First-principles data

r2SCAN+D3(BJ) gives AlB3N4 (Imm2) a volume per atom of 10.3 Å3/atom.
DFT-PBE predicts that AlCdGaS4 (P2) has a volume per atom of 23.4 Å3/atom.
Experiment gives LaO3Ti (Pm-3m) a volume of 12.05 Å³/atom (diffraction). MACE-MPA-0 (machine-learned potential) predicts that cubic LaO3Ti has a volume per atom of 12.4 Å3/atom.
SevenNet-l3i5 (machine-learned potential) predicts that AgGa4Pt (P4/mmm) has a volume per atom of 19.7 Å3/atom.
PET-MAD-S 1.6 (machine-learned potential) predicts that Mo2NbW2 (Fmmm) has a volume per atom of 16.3 Å3/atom.
Measurements on O2Pb (Pbcn) find a volume of 13.49 Å³/atom (diffraction). DFT-PBEsol predicts that alpha-O2Pb has a volume per atom of 13.7 Å3/atom.
Measurements on Mo2S3 (P21/m) find a volume of 16.48 Å³/atom (diffraction). GFN1-xTB (tight binding) gives Mo2S3 (P21/m) (remark: doubtful: it relaxed to a cell whose proportions differ from the given one's by over 8%) a volume per atom of 18.8 Å3/atom.
DFT-PBEsol gives AsIn6P4Sb (Cm) a volume per atom of 27.2 Å3/atom.
DFT-PBE predicts that Mn3Co3Pt2 (P-4m2) (+1% uniaxial strain along [001]) has a volume per atom of 13.0 Å3/atom.
PBE+D3(BJ) predicts that S4SnW (P-6m2) has a volume per atom of 19.5 Å3/atom.
Experiment gives Pd2Si (P-62m) at ambient pressure a volume of 13.94 Å³/atom (diffraction). optB86b-vdW gives Pd2Si (P63/mmc) (at 6 GPa) a volume per atom of 13.7 Å3/atom.
DFT-PBE predicts that ordered Y3Sc0.5In0.5N4 (C2/m) (+0.75% strain applied along the [001] axis) has a volume per atom of 14.2 Å3/atom.
Experimentally, unstrained B2Mo (P6/mmm) has a volume of 8.14 Å³/atom (diffraction). PET-MAD-S 1.6 (machine-learned potential) gives B2Mo (P63/mmc) (+0.75% strain applied along the [1-100] axis) a volume per atom of 9.2 Å3/atom.
DFT-r2SCAN predicts that Pb2CGe (R3m) has a volume per atom of 25.2 Å3/atom.
In the lab, Ag (Fm-3m) shows a volume of 17.06 Å³/atom (diffraction). PET-OMAD-S (machine-learned potential) predicts that Ag (Im-3m) has a volume per atom of 16.7 Å3/atom.
DFT-r2SCAN predicts that Ga3N2P (P3m1) (biaxial ε_∥ = -1.2%, (0001) plane) has a volume per atom of 13.8 Å3/atom.